Calculated properties

When the (10-10) surface of CaAg2In (P63/mmc) (12.3 Å film) is calculated with DFT (PBEsol), the DOS within ~0.2 eV of E<sub>F</sub> is 0.479 states/eV per atom.
In the lab, YH3O3 (P63/m) shows a formation enthalpy of -337.6 kcal/mol (298 K). When hexagonal YH<sub>3</sub>O<sub>3</sub> (P6<sub>3</sub>/m, #176) is calculated with SCAN (remark: doubtful: it includes the strain energy of another functional's geometry), the E<sub>f</sub> is -2.2 eV per atom.
When a substitutional Te impurity at the In site (Te<sub>In</sub>) in pyrochlore indium disilicate (substitution level 1/8) is calculated with BEEF-vdW (remark: doubtful: it includes the strain energy of another functional's geometry), the substitution energy E<sub>sub</sub> is 4.3 eV.
We ran DFT (LDA) on a neutral As vacancy defect (Vac<sub>As</sub>) in In<sub>2</sub>Al<sub>2</sub>P<sub>3</sub>As (Cmm2, #35) (simulation box of 32 atoms) and found that its theoretical largest spacing between adjacent energy levels near the Fermi level is 0.973 eV and its theoretical highest occupied to lowest unoccupied eigenvalue gap is 0.000 eV.
We ran hybrid DFT (HSE06) on a (100)-oriented surface of Cs<sub>3</sub>PtO<sub>4</sub> (I4/mmm, #139) (13.5 Å slab) and found that its WF is 4.5 eV.
When a 2D slab of Ga<sub>2</sub>SeS (P2/m, #10) (number of layers: 1) is calculated with MS0, the E<sub>vac</sub> − E<sub>VBM</sub> is 6.2 eV.
We ran hybrid DFT (HSE06) on a neutral In antisite on the Ca site (In<sub>Ca</sub>) in Ca<sub>2</sub>Pt<sub>3</sub>InGa<sub>4</sub> (P-4m2, #115) (30-atom supercell, elemental reference states) (remark: doubtful: it includes the strain energy of another functional's geometry) and found that its formation energy E<sub>f</sub> is 2.3 eV.
We ran DFT (LDA) on a neutral F vacancy in CsHgAlF6 (P312) (27-atom cell) and found that its total magnetization of the cell is 1 Bohr magnetons and its maximum local spin moment is 0.737 Bohr magnetons.
We ran r²SCAN+SOC on Pd substituting for Nb in A15 Nb3Pt (Pm-3n) (1 in 24) and found that its substitution energy E<sub>sub</sub> is -0.1 eV.
Experimentally, Ga2Te5 (I4/m) has a smallest direct gap of 1.36 eV (film, optical absorption corrected for scattering). We ran DFT (PBEsol) on a substitutional Pt impurity at the Ga site (Pt<sub>Ga</sub>) in digallium pentatelluride (Ga<sub>2</sub>Te<sub>5</sub>) (I4/m, #87) (substitution level 1/8) and found that its theoretical largest spacing between adjacent energy levels near the Fermi level is 0.318 eV and its theoretical highest occupied to lowest unoccupied eigenvalue gap is 0.000 eV.
When Zn substituting for Al (site 1 of 2) in MnGaAl (Amm2) (1 in 12) is calculated with PBEsol+DMFT, the maximum PM-phase persistent d-shell moment is 1.298 Bohr magnetons and the max. instantaneous d moment is 2.271 Bohr magnetons.
When a substitutional Fe impurity at the Ni site (Fe<sub>Ni</sub>) in Pt<sub>3</sub>Ni<sub>2</sub>CuAl<sub>6</sub> (P2/m, #10) (substitution level 1/4) is calculated with DFT (PBEsol), the DOS within ~0.4 eV of E<sub>F</sub> is 0.390 states/eV per atom, the spin polarisation in the vicinity of the Fermi level is -2.23 % and the maximum local spin moment is 0.971 Bohr magnetons.